Al5As3P2 (space group I-4m2, no. 119)
functional: PET-OMat-S (machine-learned potential)
lowest optical phonon at the zone centre (negative if imaginary): 75.63 cm⁻¹

Al2NbNi (space group I-4m2, no. 119)
functional: PBEsol
lattice constant a: 3.773 Å
lattice constant c: 8.097 Å
density: 5.923 g/cm³
mean distance to the nearest neighbour: 2.668 Å
shortest distance between two atoms: 2.668 Å

BaSi4Sr (space group I-4m2, no. 119)
functional: PET-OMAD-S (machine-learned potential)
bulk modulus: 51 GPa

CuAl2-type NiZr2(1 0 1) slab, 10.2 Å thick film
functional: PW91
density of states within about 0.2 eV of the Fermi level: 1.199 states/eV per atom

CGeSi4(11-20) slab (space group P3m1, no. 156), 7.2 Å thick film
functional: r2SCAN
remark: doubtful: it includes the strain energy of another functional's geometry
surface energy: 0.9 J/m²

HfSi2Zr(0 1 0) slab (space group P21/m, no. 11), 5.7 Å thick film
functional: PW91
work function: 3.6 eV

Bi2SSb2Se5 (space group Pm, no. 6)
functional: PBE+D3(BJ)
volume: 27 Å³ per atom

BaFe2PAs (space group I4mm), (100) surface, 3.8 Å film
functional: revPBE
remark: doubtful: it includes the strain energy of another functional's geometry
surface energy: 1.2 J/m²

GaIn3O6 (space group R3, no. 146)
functional: PBE
calculated widest gap near the Fermi level: 1.135 eV
calculated gap between filled and empty levels: 1.135 eV

zinc-blende gallium(III) nitride (space group F-43m, no. 216), neutral missing Ga atom, supercell of 32 atoms
functional: PBE+D3(BJ)
net spin moment of the cell: 3 μB
largest spin moment on one atom: 0.227 μB

AlBi2Ga(11-20) slab (space group P3m1, no. 156), 4.5 Å thick film
functional: PBEsol
calculated band gap: 1.1 eV

Ni2GaAs (space group Pmn21), (100) surface, 3.4 Å film
functional: PBEsol
mean distance to the nearest neighbour: 2.330 Å
distance between the film's outermost nuclei: 2.597 Å
shortest distance between two atoms: 2.313 Å

potassium bisulfide (KHS) (space group P21/m, no. 11), (0 1 0) surface, 4.9 Å thick film
functional: PBEsol
electron affinity: 1.8 eV

TaNbP2 (space group Pc), (010) surface, 9.4 Å film
functional: r2SCAN
calculated band gap: 0.0 eV

CoNiAs2 (space group Pnnm), (001) surface, 5.4 Å film
functional: PBE
work function: 4.9 eV

rutile-type silicon dioxide(1 1 0) slab, 8.9 Å thick film
functional: PBEsol
calculated smallest direct gap: 3.447 eV
experiment: bulk SiO2 (P42/mnm): optical gap = 8.75 eV (single crystal, 290 K, optical absorption threshold)

As5Ga3In2 (space group C2, no. 5)
functional: PBEsol
shortest distance between two atoms: 2.464 Å

AlGa2InP4(0 1 0) slab (space group Cm, no. 8), 5.9 Å thick film
functional: PBE
electron affinity: 4.8 eV

BaO2Sr(1 1 0) slab (space group P4/mmm, no. 123), 10.7 Å thick film
functional: PBEsol
electron affinity: 1.0 eV

ReSi4Ta(1 0 0) slab (space group C2/m, no. 12), 11.9 Å thick film
functional: WC
work function: 5.0 eV

niobium monophosphide (NbP) (space group P-6m2, no. 187), (11-20) surface, 8.3 Å thick film
functional: PBE
mean distance to the nearest neighbour: 2.493 Å
distance between the film's outermost nuclei: 6.638 Å
shortest distance between two atoms: 2.451 Å

O12P3RbSn4 (space group F-43c, no. 219)
functional: PBE
remark: doubtful
electron effective mass: 1.34 electron masses

PtSe8Sn3 (space group P2/m, no. 10), neutral Li interstitial, 24-atom cell, μi = μi(pure element)
functional: optB88-vdW
formation energy: -1.5 eV

lithium fluoride (LiF), neutral missing Li atom, in the lithium-rich limit, using a cell of 54 atoms
functional: PBEsol
remark: doubtful: it includes the strain energy of another functional's geometry
formation energy: 6.9 eV

Mo4SSe7 (space group Cm)
functional: r2SCAN+rVV10
hole mass (harmonic mean over directions): 0.875 m_e

manganese monophosphide (MnP) (space group Pnma, no. 62), (1 0 0) surface, 7.7 Å thick film
functional: PBEsol
surface energy: 2.9 J/m²

dinickel phosphide (Ni2P) (space group P31m, no. 157)
functional: PBE
density of states within about 0.4 eV of the Fermi level: 0.557 states/eV per atom

Bi2O6Sr (space group P-31m, no. 162), N on the O site, site fraction 1/18
functional: PBEsol
calculated widest gap near the Fermi level: 1.018 eV
calculated gap between filled and empty levels: 1.018 eV
experiment: undoped Bi2O6Sr (P-31m): optical gap = 1.93 eV (diffuse reflectance)

LiN6NaSi4 (space group Cm, no. 8)
functional: rSCAN
electron effective mass: 0.46 electron masses

InLa6Mg(0 1 0) slab (space group Cm, no. 8), 7.5 Å thick film
functional: PBE
surface energy: 0.8 J/m²

Li2ZnSi3 (space group P3m1), (11-20) surface, 4.1 Å film
functional: PBEsol
remark: doubtful: the gap is so narrow that the bands may be crossed or inverted
calculated smallest direct gap: 0.156 eV

C3Nb2Ta(0 0 1) slab (space group Immm, no. 71), 14.3 Å thick film
functional: vdW-DF-cx
work function: 4.0 eV